## Hf4CuZn [P4/mmm, no. 123]
TM results
remark: doubtful: it includes the strain energy of another functional's geometry
formation enthalpy: -0.2 eV per atom

## TbNi2Si2 [I4/mmm]
r2SCAN results
magnetic moment: 1.2 μB/atom

## Sn2S2SeTe [Pm, no. 6], 2D sheet, 1-layer slab
HSE12 results
remark: doubtful: this k-mesh is coarse for a metal
ionization energy: 6.2 eV

## WOCl4 [I4, no. 79], Ta-on-W substitution, substitution level 1/5
MS0 results
total spin magnetic moment of the cell: 0.999 Bohr magnetons
largest atomic spin magnetic moment: 0.149 Bohr magnetons

## γ-MnP4, Fe-on-Mn substitution (site 2 of 2), substitution level 1/8
DD-r²SCANH results
computed widest DOS gap near the Fermi level EF: 1.036 eV
computed E_LUMO − E_HOMO: 1.036 eV
total spin magnetic moment of the cell: 1 Bohr magnetons
largest atomic spin magnetic moment: 0.946 Bohr magnetons
expt.: undoped MnP4 (monoclinic 8-layer (8L), C2/c): band gap = 0.28 eV (single crystal, thermal gap, twice the resistivity activation energy, resistivity vs temperature)

## MgLa2Ge2 [P4/mbm, no. 127], neutral Ge-on-Mg antisite defect, 30 atoms/cell
PBEsol results
density of states within about 0.4 eV of the Fermi energy: 0.420 states/eV per atom

## SrAl2S4 [Cccm, no. 66], neutral vacancy on the Sr sublattice, 28-atom cell, chemical potentials of the pure elements
r2SCAN results
defect formation energy: 8.5 eV

## La2AsBi [R-3m, no. 166], (11-20)-oriented surface, 8.9 Å slab
BEEF-vdW results
remark: doubtful: it includes the strain energy of another functional's geometry
E_surf: 0.9 J m⁻²

## Sn2BO3Cl [P321]
SevenNet-0 (machine-learned potential) results
volume: 19 Å³ per atom

## Ag5Pb2O6 [P-31m, no. 162], neutral C interstitial, 26 atoms/cell
HSE06 results
density of states within about 0.4 eV of the Fermi energy: 0.078 states/eV per atom

## Zn4SiGeO8 [I-4]
HSE06 results
strong optical absorption onset E_onset at 10 μm⁻¹: 5.551 eV
reflectance (589 nm): 6.960 %
RI at 589 nm: 1.717
589 nm extinction coefficient: 0.000
RI at 193 nm: 1.871
193 nm extinction coefficient: 0.217

## Al2O3 [P21/c, no. 14], (001)-oriented surface, 7.5 Å slab
HSE06 results
computed band gap: 4.3 eV
expt.: bulk Al2O3 (R-3c): band gap = 8.8 eV